DFT results

CoPt3 (Pm-3m), Rh substituting for Co, 1 in 8
functional: SOGGA
remark: doubtful: it includes the strain energy of another functional's geometry
ΔE_sub: 0.07 eV

Hf2SnSe5Te (Cm), sheet, 2 layers
functional: r²SCAN+rVV10
remark: doubtful
valence band maximum below the vacuum level: 5.69 eV

(110)-oriented YAuCuIn surface (F-43m), thickness t = 7.1 Å
functional: HSE06 hybrid DFT
DOS within ~0.2 eV of EF: 0.473 states/eV per atom

V3W2Al (P4/mmm), neutral antisite tungsten on the aluminum sublattice, 24-site supercell
functional: HSE06 hybrid DFT
DOS within ~0.4 eV of EF: 0.579 states/eV per atom

ZrTiPdIn (P4mm), neutral indium vacancy defect, 32-site supercell
functional: HSE06 hybrid DFT
DOS within ~0.4 eV of EF: 0.861 states/eV per atom

HfVSi2O7 (C2), nitrogen incorporated on the oxygen sublattice (site 1 of 4), site fraction 1/21
functional: DFT (PBEsol)
ΔE_sub: 2.81 eV

In2GaN3 (P31m), neutral antisite indium on the gallium sublattice, 36-site supercell
functional: r2SCAN meta-GGA
avg. 1NN radial relaxation around the defect (+ outward, − inward): 0.159 angstrom
largest displacement magnitude among host-lattice atoms: 0.162 angstrom

BaMnAs2O8 (C2/m), neutral oxygen vacancy defect (site 1 of 3), 36-atom supercell, elemental reference states
functional: r²SCAN+rVV10
remark: not the ground state; doubtful: it includes the strain energy of another functional's geometry
formation energy E_f: 2.58 eV

InGaSeTe (P6_3mc)
functional: PET-MAD-S 1.6+D3(BJ) (machine-learned potential)
V/N: 29.8 Å3/atom

SrMgSn (Pnma), (001) surface, 4.4 Å film
functional: r2SCAN meta-GGA
calculated lowest direct band-gap energy E_dir: 0.884 eV

(11-20)-oriented B3P2As surface (P3m1), thickness t = 8.1 Å
functional: WC
calculated band gap Eg: 0.52 eV

(111)-oriented RuIr3 surface (Pm-3m), thickness t = 11.0 Å
functional: HSE06 hybrid DFT
remark: doubtful: it includes the strain energy of another functional's geometry
surface formation energy: 2.79 J m⁻²

ScNi4Au (F-43m), Zn substituting for Ni, 25% Zn
functional: DFT (PBEsol)
DOS within ~0.4 eV of EF: 0.612 states/eV per atom

CdSn6ZnO8 (Pm), neutral tin vacancy defect (site 2 of 6), 32-site supercell
functional: rVV10
DOS within ~0.4 eV of EF: 0.145 states/eV per atom

strontium orthostannate (Cmce)
functional: DD-RSH-CAM
calculated width of the largest electronic gap close to EF: 6.257 eV
calculated highest occupied to lowest unoccupied eigenvalue gap: 6.257 eV
lab value: optical gap 4.6 eV (roughly, at an unstated temperature, by optical absorption)

Ta2Ru3IrAl2 (P4mm)
functional: r²SCAN+SOC
remark: doubtful: it includes the strain energy of another functional's geometry
E_f: -0.73 eV atom⁻¹

Mg6MnGa2, (10-10) film, about 14 Å thick (on the ordered crystal's own axes), with In for the outermost Ga
functional: HSE12s
remark: doubtful
WF: 3.92 eV

Cd2HgSe3 (I-4m2), As substituting for Se (next to 4 Cd), 1 in 15
functional: r2SCAN meta-GGA
lattice parameter a: 4.371 angstrom
lattice constant c: 18.27 angstrom
mean distance between the dopant and its 4 nearest neighbours: 2.589 angstrom
atomic volume change ΔΩ/Ω0: -0.243 %

SrMgAgAl2 (Imm2), neutral aluminum vacancy defect (5-fold site), 25-atom supercell, elemental reference states
functional: r2SCAN meta-GGA
formation energy E_f: 1.10 eV

Fe2Pt5Pd5 (C2/m), neutral palladium vacancy defect (next to 2 Fe, 4 Pd and 6 Pt), 36-site supercell
functional: r2SCAN meta-GGA
DOS within ~0.4 eV of EF: 0.782 states/eV per atom
spin polarisation in the vicinity of the Fermi level: -15.14 %
M_tot per cell: 29.89 μ_B
maximum local spin moment: 3.573 μ_B

Ta2SnO6 (C2/c), germanium incorporated on the tin sublattice, site fraction 1/4
functional: HSE06 hybrid DFT
calculated width of the largest electronic gap close to EF: 3.212 eV
calculated highest occupied to lowest unoccupied eigenvalue gap: 3.212 eV

(110)-oriented La2PdGa surface (P4/mmm), thickness t = 10.3 Å
functional: TASK
WF: 2.03 eV

Ti3B4 (C2/m), sulfur incorporated on the boron sublattice (9-fold site), site fraction 1/20
functional: DFT (PBEsol)
DOS within ~0.4 eV of EF: 0.338 states/eV per atom

Hf3C2Si (P63/mmc)
functional: DFT (PBEsol)
stiffness matrix element C33: 347.0 GPa
stiffness matrix element C44: 158.9 GPa
Poisson's ratio (Voigt–Reuss–Hill average): 0.205